Computed values

Compound; Space group; Case; Theory; Volume [Å³ per atom]; experimental value
InRhO3; No. 148; -; r2SCAN meta-GGA; 11.7; -
In4Ta4O3(CN2)F16; P4mm; no spin; HSE06 hybrid DFT; 21.2; -
HfNb2S9; No. 11; -; rVV10; 19.4; -
YTiTaO6; No. 10; -; r2SCANh; 12.4; -
InGa3S5; No. 4; -; r2SCAN+rVV10; 23.0; -
IrTe2; No. 58; -; r2SCAN+rVV10; 24.1; IrTe2 (C2): volume 23.77 Å³/atom (100 K, diffraction)
AgZn2GaO4; No. 121; -; r2SCAN meta-GGA; 12.6; -
Cd2ZnAsI3; No. 6; -; r2SCAN+rVV10; 35.3; -